fluorite-type PtGa2 (Fm-3m)
functional: DFT-PBEsol
ΔHf: -0.60 eV atom⁻¹

Fe4Co3Pt (P4/mmm)
functional: MACE-MPA-0 (machine-learned potential)
remark: without LO-TO splitting
ω_max(Γ): 258 1/cm

InAl₂Sb₃ (P3m1)
functional: hybrid DFT (HSE06)
calculated minimum direct energy gap: 1.360 eV

Cu₂AsBr (P3m1)
functional: DFT-PBEsol
lowest zone-centre optic mode frequency (negative when imaginary): 55.48 1/cm

Mg2AsI (R3m)
functional: DFT-PBE
ΔHf: -0.66 eV atom⁻¹

GaAlSb₂ (P-4m2), -1% (001) biaxial strain
functional: RPBE
E_strain: 1.524 meV/atom
direction-averaged in-plane stress σip (positive for tension): -0.793 GPa

MnCo3 (P4/mmm)
functional: DFT-PBE
density of electronic states g(E) within roughly 0.2 eV on either side of the Fermi level: 1.017 states/eV per atom
Fermi-surface average of vF: 2.226 10⁵ m/s
spin polarization ratio near the Fermi energy: -52.90 %
maximum local spin moment: 3.159 μ_B
experiment: Co0.75Mn0.25 (alloy, Fm-3m): ordered moment 0.6 μB (for Co, average moment)

sulvanite-type Cu3NbS4 (P-43m)
functional: PBE0
calculated E_gap: 3.42 eV